r2SCAN predicts that Co3NiSi8 (C2/m) (+1% biaxial strain in the (001) plane) has a calculated band gap E_g of 0.00 eV. r2SCAN+rVV10 gives FeSe (iron monoselenide) (P4/nmm) (at the lattice parameters of FeTe) a frequency of the lowest Γ-point optical mode (negative values denote imaginary frequencies) of 144.8 cm^-1. LAK gives TaHfCSi (R3m) (at a pressure of 10 GPa) a density of states within about 0.2 eV of the Fermi energy of 0.556 states/eV per atom and an average Fermi velocity of 4.682 10⁵ m/s. TPSS predicts that Ni8GeSi7 (Pm) (under biaxial strain of +2% in the (100) plane) has a density of states within about 0.4 eV of the Fermi energy of 0.267 states/eV per atom. PBEsol gives the chromium rhenium sulfide CrReS6 (P4/m) a formation enthalpy of -0.23 eV per atom. PBEsol predicts that AlGa2P2As (P3m1) (remark: doubtful) has an average electron effective mass of 0.36 m₀. PBEsol predicts that SnCdPSb (R3m) (remark: without LO-TO splitting) has a highest phonon wavenumber at q = 0 (without LO–TO splitting) of 310 cm^-1. PET-OMAD-S (machine-learned potential) predicts that cubic calcium titanium trioxide (at a pressure of 8 GPa) (remark: without LO-TO splitting) has a highest phonon wavenumber at q = 0 (without LO–TO splitting) of 631 cm^-1. PBE predicts that hexagonal CsMgCl3 (P63/mmc) (+1% biaxial strain in the (0001) plane) has a frequency of the lowest Γ-point optical mode (negative values denote imaginary frequencies) of 27.76 cm^-1, an average ε_∞ of 2.591, an isotropically averaged refractive index n(λ → ∞) of 1.610 and a birefringence (n_e − n_o) of 0.019. PET-OMAD-S+D3(BJ) (machine-learned potential) predicts that the indium gallium selenide In3GaSe4 (P3m1) (under biaxial strain of +1% in the (0001) plane) has an average volume per atom of 26.7 Å^3/atom. SCAN gives SbGaN2 (P-4m2) a density of states within about 0.2 eV of the Fermi energy of 0.321 states/eV per atom and an average Fermi velocity of 4.122 10⁵ m/s. PET-OMAD-S+D3(BJ) (machine-learned potential) gives rutile germanium(IV) oxide an elastic modulus C44 of 151.3 GPa, a VRH Poisson's ratio of 0.279, a longitudinal sound velocity v_l (polycrystalline) of 7.996 km/s, a transverse sound velocity v_t of the polycrystalline aggregate of 4.428 km/s and an elastic Debye temperature θ_D of 698.3 K. Measurements on it find a C44 of 161.5 GPa (rutile structure, 298 K), a Poisson's ratio of 0.26 (tetragonal, isotropic average), a longitudinal speed of sound of 8.56 km/s (rutile, 293 K, Hill average of single-crystal elastic constants, ultrasonic pulse), a transverse speed of sound of 4.9 km/s (rutile, 298 K) and a Debye temperature of 870 K (tetragonal). PBE predicts that wurtzite-derived zinc silicon nitride (under biaxial strain of -1% in the (010) plane) has a static dielectric constant ε_0 of 9.8. r2SCAN gives intermetallic LaZn2 (Imma) an average volume per atom of 22.1 Å^3/atom. In the lab, it shows a volume of 23.00 Å³/atom (diffraction). r2SCAN gives GeC (germanium carbide) (P3m1) an average volume per atom of 11.9 Å^3/atom. SevenNet-l3i5 (machine-learned potential) gives intermetallic GaCu2Zn (P4/mmm) an elastic modulus C44 of 14.23 GPa, a VRH Poisson's ratio of 0.439, a longitudinal sound velocity v_l (polycrystalline) of 3.999 km/s, a transverse sound velocity v_t of the polycrystalline aggregate of 1.323 km/s and an elastic Debye temperature θ_D of 188.8 K. PBEsol gives Ruddlesden–Popper Ti3La2Na2O10 (under biaxial strain of +1.5% in the (001) plane) a strain along the (001) plane normal of -1.383 %. MACE-MPA-0+D3(BJ) (machine-learned potential) predicts that TiZrS2Se2 (P3m1) (under biaxial strain of -4.5% in the (0001) plane, other dimensions fixed) has a strain energy per atom of 48.93 meV/atom and an avg. in-plane stress (+ = tension) of -8.829 GPa. LDA gives TiSn2SSe5 (P3m1) (-1.5% uniaxial strain along [11-20]) an average volume per atom of 22.6 Å^3/atom. rev-vdW-DF2 gives MoSeTe (Pm) (-0.8% biaxial strain in the (001) plane) a calculated minimum direct band gap of 0.827 eV. PBE gives AlB2-type TaB2 (P6/mmm) (+1.12% shear strain between [11-20] and [1-100]) a density of states within about 0.2 eV of the Fermi energy of 0.342 states/eV per atom, an average Fermi velocity of 8.562 10⁵ m/s, a strain energy per atom of 0.832 meV/atom and a shear stress of 2.513 GPa. r2SCAN predicts that MoB4 (Pnnm) (on the lattice of CrB4) has a density of states within about 0.4 eV of the Fermi energy of 0.067 states/eV per atom. r2SCAN+D3(BJ) gives cubic trilithium bismuthide a VRH Poisson's ratio of 0.177. MACE-MPA-0 (machine-learned potential) gives Al3PAs2 (P3m1) a formation enthalpy of -0.52 eV per atom.